Simulation summary

Compound & Symmetry & Theory & Result & experimental value \\
\hline
titanium nitride fluoride (TiNF) & Pmmn, #59 & r2SCAN+rVV10 & net spin moment 0.00 Bohr magnetons per atom & - \\
Cs$_2$Zn$_3$S$_4$ & C222, #21 & r²SCAN & net spin moment 0.00 Bohr magnetons per atom & - \\
Li$_2$SnSe$_3$ & P-31m, #162 & r²SCAN & ε$_{elec}$ from r2SCAN 8.25 & - \\
MgTh$_2$N$_3$I & P-3m1, #164 & HSE06 & theoretical bandgap 2.67 eV & - \\
Li$_2$CoS$_2$ & I-4m2, #119 & r2SCAN+rVV10 & site magnetic moment (max.) 2.37 μB; magnetisation μ$_{0M}$ 0.21 T; ferromagnetic stabilization energy relative to the lowest competing magnetic order -131 meV per magnetic atom & - \\
ordered Ba$_{0.5}$Sr$_{0.5}$HfO$_3$ & Imm2, #44 & PBEsol, harmonic & softest optical mode frequency at q = 0 in GGA-PBEsol (negative if unstable) 14 cm⁻¹; highest Γ-point phonon frequency without LO-TO splitting (PBEsol) 804 cm⁻¹; min ω$_{ph}$(q) over cell-doubling q (PBEsol, < 0 if imaginary) -29 cm⁻¹; largest imaginary phonon frequency from PBEsol (shown as negative, 0 if none) -29 cm⁻¹; maximum phonon frequency (PBEsol) 805 cm⁻¹ & - \\
KBiP2S6 & P21 & PBE & net spin moment 0.00 Bohr magnetons per atom & - \\
LaOsGe3 & I4mm & PBE & mean atomic volume 20.5 Å3/atom & - \\
USn$_3$ & Pm-3m, #221 & r²SCAN & mean atomic volume 25.5 Å3/atom & volume 24.38 Å³/atom (diffraction) \\
CsTl$_3$F$_4$ & Cm, #8 & G0W0 with spin-orbit coupling & theoretical bandgap 5.40 eV & - \\
silver bismuth telluride (AgBiTe$_2$) & P3m1, #156 & r2SCAN+rVV10 & elastic shear modulus 14 GPa; E 37 GPa & - \\
Ti$_2$NiZnC$_2$ & P4mm, #99 & r²SCAN & elastic shear modulus 113 GPa; E 283 GPa & - \\
K2Ge2TeO8 & C2/m & r2SCAN+rVV10 & B$_0$ 85 GPa & - \\
Ba$_2$ScUO$_6$ & Fm-3m, #225 & r²SCAN & theoretical min. direct gap 1.91 eV & - \\
BaIn$_2$P$_2$ & P2$_1$/m, #11 & r2SCAN+rVV10 & heat of formation -0.77 eV per atom & - \\
gamma-Be$_2$(BO$_3$)F & - & PBE & mean atomic volume 10.4 Å3/atom & Be2(BO3)F (C2/c): volume 10.13 Å³/atom (diffraction) \\